{"formula": "CdGeSe2", "sg": "No. 123", "xc": "hybrid DFT (HSE06)", "volume [Å³ per atom]": 22.5}
{"formula": "PbSe2", "sg": "No. 205", "xc": "DFT (LDA)", "volume [Å³ per atom]": 29.0}
{"formula": "Sr2Cr3As2O2", "sg": "I-4m2", "xc": "hybrid DFT (HSE06)", "volume [Å³ per atom]": 17.3}
{"formula": "K2TeCl4", "sg": "No. 139", "xc": "SevenNet-l3i5 (machine-learned potential)", "volume [Å³ per atom]": 32.7}
{"formula": "Au3AgLi4Te4", "sg": "No. 12", "xc": "DFT (r2SCAN)", "remark": "doubtful: it relaxed to a cell whose proportions differ from the given one's by over 8%", "volume [Å³ per atom]": 26.9}
{"formula": "Mn2CoAl", "sg": "P4mm", "xc": "DFT (PBEsol)", "remark": "doubtful", "volume [Å³ per atom]": 11.2}
{"formula": "Lu2CaSbN", "sg": "No. 123", "xc": "SG4", "volume [Å³ per atom]": 20.5}
{"formula": "Si6GeCSn4", "sg": "No. 5", "xc": "PET-OMat-S (machine-learned potential)", "volume [Å³ per atom]": 23.2}
{"formula": "Al2NaS3I", "sg": "No. 8", "xc": "DFT (r2SCAN)", "volume [Å³ per atom]": 26.6}
{"formula": "LaAuSO2", "sg": "P21", "case": "-1.2% biaxial strain in the (001) plane", "xc": "DFT (PBEsol)", "volume [Å³ per atom]": 19.6}
{"formula": "ScB4N5", "sg": "I-4m2", "xc": "MACE-MPA-0 (machine-learned potential)", "volume [Å³ per atom]": 7.3}
{"formula": "Bi2PtCa", "sg": "No. 187", "xc": "DFT (PBEsol)", "volume [Å³ per atom]": 27.9}
{"formula": "Sn2PtPd", "sg": "No. 31", "xc": "DFT (r2SCAN)", "volume [Å³ per atom]": 19.5}
{"formula": "GaAl3As2Sb2", "sg": "Cm", "xc": "DFT (PBEsol)", "volume [Å³ per atom]": 25.8}
{"formula": "ScZn2Ga", "sg": "P4/mmm", "xc": "DFT (LDA)", "volume [Å³ per atom]": 15.5}
{"formula": "Hf2BiNaO6", "sg": "No. 44", "case": "+2% uniaxial strain parallel to [001]", "xc": "HISS+SOC", "volume [Å³ per atom]": 13.3}
{"formula": "ZnLiCsO2", "sg": "No. 156", "xc": "PET-OMAD-S (machine-learned potential)", "volume [Å³ per atom]": 14.4}
{"formula": "KH2N", "sg": "No. 8", "xc": "DFT (PBEsol)", "volume [Å³ per atom]": 13.4, "experiment": "KH2N (P21/m): volume = 13.86 Å³/atom (diffraction)"}
{"formula": "CsClF2", "sg": "No. 58", "xc": "DFT (PBEsol)", "volume [Å³ per atom]": 26.2}
{"formula": "CO2", "sg": "No. 136", "case": "under 2 GPa pressure", "xc": "PET-MAD-S 1.6+D3(BJ) (machine-learned potential)", "volume [Å³ per atom]": 12.3, "experiment": "CO2 (Pa-3) at ambient pressure: volume = 14.82 Å³/atom (150 K, diffraction)"}
{"formula": "Zn2PtGe", "sg": "No. 194", "xc": "hybrid DFT (HSE06)", "volume [Å³ per atom]": 16.0}
{"formula": "Nb3RuCN2", "sg": "Immm", "xc": "hybrid DFT (HSE06)", "volume [Å³ per atom]": 11.5}
{"formula": "In3GaAlP5", "sg": "Cm", "case": "at 2 GPa", "xc": "PET-OMat-S (machine-learned potential)", "volume [Å³ per atom]": 23.3}
{"formula": "ordered Ge0.75Sn0.25O2", "sg": "No. 10", "xc": "PET-OMAD-S (machine-learned potential)", "volume [Å³ per atom]": 10.1}
{"formula": "ZB InP", "xc": "GFN1-xTB (tight binding)", "volume [Å³ per atom]": 26.7, "experiment": "volume = 25.27 Å³/atom (diffraction)"}
{"formula": "PtRbO6I", "sg": "No. 149", "xc": "DFT (PBEsol)", "volume [Å³ per atom]": 16.5}
{"formula": "Pt3AuAl8", "sg": "Pm-3m", "xc": "EAM (force field)", "volume [Å³ per atom]": 17.5}
{"formula": "AlZr2", "sg": "No. 140", "case": "+1.5% uniaxial strain parallel to [100]", "xc": "MACE-MPA-0 (machine-learned potential)", "volume [Å³ per atom]": 21.0}
{"formula": "AuIr3", "sg": "No. 166", "xc": "DFT (r2SCAN)", "volume [Å³ per atom]": 15.0}
{"formula": "Ta4Nb3", "sg": "R-3m", "xc": "SCAN", "volume [Å³ per atom]": 17.7}
{"formula": "β-Sn", "sg": "I41/amd", "xc": "MACE-MPA-0 (machine-learned potential)", "volume [Å³ per atom]": 28.4, "experiment": "volume = 27.06 Å³/atom (298 K, diffraction)"}
{"formula": "TlCdRhCl6", "sg": "P312", "xc": "SCAN+rVV10", "volume [Å³ per atom]": 27.5}